Computed values

DFT (r2SCAN) gives monoclinic W₄GaInCu₂O₁₆ (space group #5) a volume of 11.2 Å³/atom.
DFT (r2SCAN) gives hexagonal Li₂Ba₂CS (space group #187) a volume of 21.9 Å³/atom.
PBE+D4 predicts that zinc-blende GaP (space group F-43m) has a volume of 20.0 Å³/atom. When it is measured, the volume is 20.24 Å³/atom (diffraction).
PET-MAD-S 1.6 (machine-learned potential) predicts that rhombohedral BiVLiNaO₆ (space group #146) has a volume of 11.8 Å³/atom.
PET-MAD-S 1.6 (machine-learned potential) gives trigonal Sc₂YN₃ (space group #164) a volume of 12.4 Å³/atom.
PET-OMAD-S (machine-learned potential) gives monoclinic Cd₃Pb₉Se₄S₂Te₆ (space group #12) a volume of 28.7 Å³/atom.
AM05 gives monoclinic Al₂In₆Sb₅As₃ (space group #5) a volume of 31.1 Å³/atom.
PET-MAD-S 1.6 (machine-learned potential) gives trigonal Al₂In (space group #164) a volume of 19.2 Å³/atom.
DFT (PBE) gives rhombohedral In₃GaAs₄ (space group #160) a volume of 28.1 Å³/atom.
PET-OMat-S (machine-learned potential) gives trigonal AlGa₃N₄ (space group #156) a volume of 11.5 Å³/atom.
PET-OMat-S (machine-learned potential) gives rhombohedral ZnBeS₂ (space group #160) a volume of 17.3 Å³/atom.
PET-MAD-S 1.6 (machine-learned potential) gives tetragonal ZnMgO₂ (space group #115) a volume of 11.8 Å³/atom.
DFT (PBE) predicts that fcc Ag has a volume of 17.8 Å³/atom. Experiment gives Ag (Fm-3m) a volume of 16.87 Å³/atom (diffraction).
DFT-LDA gives tetragonal TiWO₄ (space group #119) a volume of 10.6 Å³/atom.
DFT-LDA predicts that orthorhombic Al₄AgNi₃ (space group #65) has a volume of 12.3 Å³/atom.
DFT (PBEsol) gives rhombohedral GaZnPtBa (space group #160) a volume of 23.8 Å³/atom.
SevenNet-0 (machine-learned potential) predicts that monoclinic Ge₂BiSbTe₅ (space group #8) has a volume of 33.3 Å³/atom.
DFT (PBE) gives Ti2VMoSi8 (space group C222) a volume of 13.6 Å³/atom.
DFT (PBE) predicts that monoclinic SnSi₃O₈ (space group #10) has a volume of 9.1 Å³/atom.
DFT-LDA predicts that monoclinic Ge₉Si (space group #8) has a volume of 22.0 Å³/atom.
PET-OMAD-S (machine-learned potential) gives rhombohedral Sn₆CuAu₄Ag (space group #146) a volume of 21.8 Å³/atom.
PET-OMat-S (machine-learned potential) predicts that monoclinic Ag₂P₂TeS₅ (space group #8) has a volume of 24.6 Å³/atom.
DFT (PBEsol) gives trigonal CdSiCS (space group #156) a volume of 15.5 Å³/atom.
PET-OMAD-S (machine-learned potential) predicts that trigonal Si₂GeSn (space group #156) has a volume of 24.0 Å³/atom.